Calculated properties

crystal  space group  case  theory  remark  result  observed
ordered Ta0.5Nb0.5N  #44  biaxial ε∥ = -3%, (001) plane  vdW-DF2  doubtful: the gap is so narrow that the bands may be inverted  hole conductivity effective mass (directional harmonic mean) 0.825 mₑ  -
BiSe2  C2/m  -3.6% uniaxial strain along [010], other dimensions held  r2SCAN+D3(BJ)  -  hole conductivity effective mass (directional harmonic mean) 0.245 mₑ; elastic strain energy 8.803 meV/atom; σ (uniaxial, tension positive) -2.852 GPa  -
C3Cl3N3  #15  -  r2SCAN+D3(BJ)  doubtful  hole conductivity effective mass (directional harmonic mean) 1.771 mₑ  -
SiO2  Cc  +1.5% shear strain between [010] and [001]  GGA-PBEsol  doubtful  hole conductivity effective mass (directional harmonic mean) 2.538 mₑ  -
BaSrSbI  #160  -  r2SCAN+rVV10+SOC  -  hole conductivity effective mass (directional harmonic mean) 0.564 mₑ  -
KAlSiO4  #82  biaxial ε∥ = -1.5%, (001) plane  DFT-LDA  -  hole conductivity effective mass (directional harmonic mean) 2.745 mₑ; elastic strain energy 2.438 meV/atom; half-trace of the in-plane stress tensor (compression negative) -1.589 GPa  -
C4H10Se  #1  -  HSE06+D3(BJ)  doubtful  hole conductivity effective mass (directional harmonic mean) 3.941 mₑ  -
AlGaS2  Cm  -  mBJ  -  hole conductivity effective mass (directional harmonic mean) 0.845 mₑ  -
K2NaP  P63/mmc  -  DFT-LDA  -  hole conductivity effective mass (directional harmonic mean) 0.921 mₑ  -
C2F6Hg2O6S2  #2  external pressure of 1.5 GPa  DFT-LDA  -  hole conductivity effective mass (directional harmonic mean) 4.462 mₑ  -
Al7PAs6  R3m  +2% biaxial strain in the (0001) plane, other dimensions held  GGA-PBEsol  -  hole conductivity effective mass (directional harmonic mean) 0.246 mₑ; elastic strain energy 9.711 meV/atom; half-trace of the in-plane stress tensor (compression negative) 3.361 GPa  -
Mg2PbHg4S7  R3m  -  DFT-LDA  -  hole conductivity effective mass (directional harmonic mean) 0.210 mₑ  -
SrO2 (strontium oxide)  #62  biaxial ε∥ = +1%, (010) plane  GGA-PBEsol  doubtful  hole conductivity effective mass (directional harmonic mean) 1.557 mₑ  -
SnCdSeTe  #186  in the unit cell of SnZnSeTe  AK13  -  hole conductivity effective mass (directional harmonic mean) 0.450 mₑ  -
BaCaBiBr (barium calcium bismuth bromide)  #166  uniaxial strain ε = -3% along [1-100]  r2SCAN meta-GGA  -  hole conductivity effective mass (directional harmonic mean) 1.235 mₑ; elastic strain energy 3.446 meV/atom; σ (uniaxial, tension positive) -0.875 GPa  -
NaScRuH6 (sodium scandium ruthenium hydride)  #216  -  SCAN+rVV10  -  hole conductivity effective mass (directional harmonic mean) 5.387 mₑ  -
CsKAu2Cl8 (cesium potassium gold chloride)  #5  strained +3% in shear between [010] and [001]  GGA-PBEsol  doubtful  hole conductivity effective mass (directional harmonic mean) 4.561 mₑ  -
C4H20B4Cl2N2O6  #2  external pressure of 3 GPa  r2SCAN+D3(BJ)-ATM+SOC  doubtful  hole conductivity effective mass (directional harmonic mean) 5.420 mₑ  -
beta-FeSi2  -  biaxial ε∥ = -2%, (010) plane  GGA-PBEsol  -  hole conductivity effective mass (directional harmonic mean) 0.268 mₑ; elastic strain energy 12.77 meV/atom; half-trace of the in-plane stress tensor (compression negative) -8.740 GPa  unstrained FeSi2 (Cmce): hole mass 0.9 m_e (multi-band fit to Udono's measured conductivity)
SiI3At  Pmn21  -  r2SCAN+D3(BJ)  -  hole conductivity effective mass (directional harmonic mean) 1.050 mₑ  -
Li2PbF6 (lithium lead fluoride)  #150  -  HSE06 hybrid DFT  doubtful  hole conductivity effective mass (directional harmonic mean) 5.085 mₑ  -
Ba2Si3O8  #4  biaxial ε∥ = -0.75%, (001) plane  r2SCAN+D3(BJ)-ATM  doubtful  hole conductivity effective mass (directional harmonic mean) 5.280 mₑ  -
CSe2  #136  external pressure of 2 GPa  rVV10  doubtful  hole conductivity effective mass (directional harmonic mean) 0.578 mₑ  -
post-perovskite MgGeO3  #63  external pressure of 4 GPa  r2SCAN meta-GGA  -  hole conductivity effective mass (directional harmonic mean) 1.672 mₑ  -